First-principles data

## ordered Mg0.4Zn0.6O (#139)
r2SCAN+D3(BJ)-ATM results
volume: 9.5 Å³ per atom

## RbAlPH (P63mc), -1.5% biaxial strain in the (0001) plane
DFT-LDA results
volume: 20.2 Å³ per atom

## ordered InSb0.5P0.5 (#115)
GGA-PBEsol results
volume: 29.8 Å³ per atom

## SnHfGe2O7 (C2)
r2SCAN meta-GGA results
volume: 13.5 Å³ per atom

## platinum tin sulfide PtSnS (#29)
GGA-PBEsol results
volume: 19.0 Å³ per atom

## Ga2Al2BAs5 (R3m)
r2SCAN50 results
volume: 20.5 Å³ per atom

## Cu3AsSeS3 (R3m)
r2SCAN+D4 results
volume: 18.7 Å³ per atom

## molybdenum nitride MoN2 (#194), at a pressure of 7.5 GPa
GGA-PBEsol results
volume: 9.1 Å³ per atom

## Cd2Hg4STe5 (P3m1)
PET-OMAD-S (machine-learned potential) results
volume: 32.9 Å³ per atom

## TiZnAl (P-6m2)
optPBE-vdW results
volume: 15.8 Å³ per atom

## VW (Pm-3m)
HSE06 hybrid DFT results
volume: 14.3 Å³ per atom

## Sc2SiGeSe6 (#146), -3% (0001) biaxial strain
r2SCAN+D3(BJ) results
volume: 23.5 Å³ per atom

## Ta4Al intermetallic (#87)
HISS results
volume: 17.8 Å³ per atom

## open-framework Si (Si24) (Cmcm), +0.8% uniaxial strain along [010]
HSE06 hybrid DFT results
volume: 21.7 Å³ per atom
lab value: unstrained Si (Fd-3m): volume 20.02 Å³/atom (diffraction)

## CdGa4Sb4S (#160)
r2SCAN meta-GGA results
volume: 28.2 Å³ per atom

## Sc2ZnGa (Fm-3m)
HSEsol results
volume: 18.1 Å³ per atom

## RbK2ScCl6 (R-3)
DFT-LDA results
volume: 29.2 Å³ per atom

## lanthanum manganese antimonide La3MnSb (#99)
r2SCAN meta-GGA results
volume: 28.6 Å³ per atom

## B2GaAl2N5 (I-4m2)
PET-OMAD-S+D3(BJ) (machine-learned potential) results
volume: 8.5 Å³ per atom

## yttrium silver platinum phosphide Y2Ag3Pt3P2 (#42)
WC results
volume: 18.2 Å³ per atom

## Zr3Sn (Pm-3m)
r2SCAN meta-GGA results
volume: 22.3 Å³ per atom
lab value: Zr3Sn (Pm-3n): volume 22.31 Å³/atom (diffraction)

## Ge3Al5 (#65)
PET-OMAD-S (machine-learned potential) results
volume: 16.9 Å³ per atom

## MgPb3SnTe5 (R3m)
DFT-LDA results
volume: 30.6 Å³ per atom

## ordered Mg0.5Zn0.5O (#65), at a pressure of 4.5 GPa
DFT-LDA results
volume: 11.6 Å³ per atom